Lu4Ta12O35Se in Cm by r2SCAN => V/N 12 Å3/atom
HfTe3O8 in Ia-3 by r2SCAN => V/N 15 Å3/atom; vs lab value: volume = 14.99 Å³/atom (diffraction)
La32O31Se8S16F in Pmm2, spin polarization neglected by r2SCAN => V/N 21 Å3/atom
Ti3O3N in Pm-3m by r2SCAN+rVV10 => V/N 10 Å3/atom
Mg7Be8InS16 in P2 by r2SCANh => V/N 18 Å3/atom
U3PbTl4O12 in Im-3m by r2SCAN => V/N 17 Å3/atom
ordered Ba0.625Sr0.375CaSi in P4mm by r2SCAN+rVV10 => V/N 32 Å3/atom
BiGeTe3 in Cmc21 by r2SCAN+rVV10 => V/N 34 Å3/atom